Crystal & Space group & Case & Functional & Result & experiment \\
\hline
La3Sc3Tl2C2 & P-4m2 & +1.5% biaxial strain in the (001) plane & DFT (PBEsol) & length of lattice vector a 4.875 angstrom; cell length c 9.739 angstrom; D$_{calc}$ 7.062 g/cm³; average nearest-neighbor distance ⟨d$_{NN}$⟩ 2.569 angstrom; d$_{min}$(Tl–first shell) 3.262 angstrom; longest Tl–X distance (X = first-shell neighbor) 3.639 angstrom & - \\
trigonal ordered MoSe$_{1.5}$Te$_{0.5}$ & P3m1, no. 156 & uniaxially strained by -1% along [11-20] & HSE06@PBE & calculated lowest direct bandgap 1.739 eV & MoSe1.5Te0.5 (alloy, P63/mmc): optical gap 1.42 eV (1 layer, photoluminescence peak) \\